DFT results

We ran DFT (PBEsol) on ordered Cd0.25Zn0.75S0.5Te0.5 (space group Cmm2) (under uniaxial strain of +1.5% in the [001] direction, other dimensions fixed) and found that its hole mass (harmonic mean over directions) is 0.206 m_e, its energy relative to the unstrained cell is 0.970 meV/atom and its uniaxial stress, positive in tension is 1.206 GPa. We ran PET-MAD-S 1.6 (machine-learned potential) on ordered Ta0.5Nb0.5Ru (space group I4/mmm) (remark: doubtful: it relaxed to a cell whose proportions differ from the given one's by over 8%) and found that its volume is 15.8 Å³/atom. We ran DFT (PBE) on AuAg3In3Ga (space group Amm2) (biaxial ε∥ = -1%, (010) plane) and found that its longest distance from Au to its first shell of neighbours is 3.238 Å and its strain normal to the (010) plane is 1.354 %. When Ti6ZnSn (space group P-6m2) (+0.5% biaxial strain in the (11-20) plane) is calculated with r²SCAN+rVV10, the calculated band gap is 0.00 eV. When ordered SnZr0.5Ti0.5O3 (space group Pmm2) is calculated with DFT (PBE), the calculated smallest direct gap is 1.689 eV. We ran DFT-LDA on IrCo2NiAl4 (space group Pmm2) and found that its density of states within about 0.2 eV of the Fermi level is 0.570 states/eV per atom and its largest spin moment on one atom is 0.004 μB. We ran PBE+D2 on B2 MgAg and found that its calculated band gap is 0.00 eV. In experiments on MgAg (Pm-3m), the band gap is 0 eV (metallic, no gap). When TiMoCN (space group P3m1) (+0.5% uniaxial strain along [1-100]) is calculated with DFT-LDA, the density of states within about 0.2 eV of the Fermi level is 0.373 states/eV per atom. When GaGeSbTe4 (space group I-4m2) is calculated with DFT-LDA, the calculated band gap is 0.00 eV. When SrPbNb2O6 (space group P4/mmm) is calculated with r2SCAN meta-GGA, the density of states within about 0.2 eV of the Fermi level is 0.310 states/eV per atom. We ran GFN1-xTB (tight binding) on 3C-SiC (space group F-43m) (+1.5% uniaxial strain along [110]) and found that its lowest optical phonon at the zone centre (negative if imaginary) is 669.2 cm⁻¹. When TiSiC2 (space group P63mc) (under uniaxial strain of +3% in the [0001] direction, other dimensions fixed) is calculated with DFT (PBE), the calculated smallest direct gap is 1.176 eV. We ran PET-OMat-S (machine-learned potential) on Fe3TlTe3 (space group P63/m) and found that its volume is 24.2 Å³/atom. Measurements on Fe3TlTe3 (P63/m) find a volume of 22.84 Å³/atom (diffraction). When PbHgI4 (space group P3m1) is calculated with PBEsol+D3, the hole mass (harmonic mean over directions) is 0.717 m_e. When Mg6SnZnSe8 (space group C2/m) (biaxial ε∥ = -3%, (001) plane) is calculated with DFT (PBE), the volume is 20.8 Å³/atom. We ran DFT (PBEsol) on ThRh2 (space group Fd-3m) and found that its volume is 17.9 Å³/atom. When ThRh2 (P63/mmc) is measured, the volume is 18.09 Å³/atom (diffraction). When rocksalt calcia (P = 8 GPa) is calculated with HSE06@PBE, the calculated smallest direct gap is 5.991 eV. As measured, CaO (NaCl type, Fm-3m) at ambient pressure has a smallest direct gap of 6.88 eV (single crystal, 2 K, direct gap at X point). When CoNi2Cu (space group P2/m) ((010) in-plane biaxial strain of -3.6%, no out-of-plane cell relaxation) is calculated with DFT (PBE), the net magnetic moment is 0.65 μB/atom. We ran DFT (PBEsol) on Ba2TiSnO6 (space group P4/mmm) (biaxial ε∥ = -3%, (110) plane) and found that its strain normal to the (110) plane is 2.208 %. When a nanosheet of copper monoxide is calculated with r2SCAN meta-GGA, the work function is 4.99 eV. When rhombohedral perovskite caesium germanium bromide (shear strain of +2.25% between the [0001] and [11-20] directions) is calculated with DFT-LDA, the calculated smallest direct gap is 0.583 eV. When InAl2Sb3 (space group P3m1) is calculated with DFT (PBEsol), the lattice constant a is 4.443 Å, the lattice constant c is 10.88 Å, the density is 4.765 g/cm³ and the mean distance to the nearest neighbour is 2.691 Å. We ran DFT (PBEsol) on Al5P3As2 (space group R3m) (+1.5% biaxial strain in the (0001) plane) and found that its lattice constant a is 3.986 Å, its lattice constant c is 47.71 Å, its density is 2.866 g/cm³, its mean distance to the nearest neighbour is 2.396 Å, its shortest distance from P to its first shell of neighbours is 2.372 Å and its longest distance from P to its first shell of neighbours is 2.415 Å. When hollandite-type KIr4O8 (space group I4/m) (under uniaxial strain of +2% in the [001] direction, other dimensions fixed) is calculated with DFT (PBE) (remark: doubtful), the energy relative to the unstrained cell is 5.821 meV/atom. We ran r2SCAN meta-GGA on trigonal Te (space group P3221) (remark: without LO-TO splitting) and found that its highest zone-center phonon frequency is 141 cm-1. As measured, it has a highest zone-centre phonon of 140 cm⁻¹ (trigonal, 300 K, Raman scattering). We ran PET-OMat-S (machine-learned potential) on θ-dinickel silicide (P = 6 GPa) and found that its volume is 10.6 Å³/atom. Experimentally, Ni2Si (P63/mmc) at ambient pressure has a volume of 10.22 Å³/atom (diffraction). We ran PET-OMAD-S (machine-learned potential) on RbLaS2 (space group R-3m) (biaxial ε∥ = +2.4%, (10-10) plane) and found that its energy relative to the unstrained cell is 5.996 meV/atom and its mean in-plane stress, positive in tension is 1.358 GPa. We ran LAK on ZrNb5N6 (space group R32) (biaxial ε∥ = +4.5%, (10-10) plane) (remark: doubtful: the average over energy may be far from the value at the Fermi level itself, and can even change the other way) and found that its density of states within about 0.4 eV of the Fermi level is 0.271 states/eV per atom. We ran HSEsol on ZrGeSi4N8 (space group Pm) and found that its calculated smallest direct gap is 3.919 eV. We ran AM05 on β-quartz germanium oxide (remark: doubtful) and found that its hole mass (harmonic mean over directions) is 3.760 m_e. When YZnGaO4 (space group R3m) (biaxial ε∥ = -0.8%, (10-10) plane) is calculated with DFT (PBE) (remark: doubtful), the hole mass (harmonic mean over directions) is 1.649 m_e. We ran AM05 on elemental manganese (space group Fm-3m) (P = 4 GPa) (remark: doubtful) and found that its density of states within about 0.2 eV of the Fermi level is 1.414 states/eV per atom and its mean Fermi velocity is 4.196 10⁵ m/s.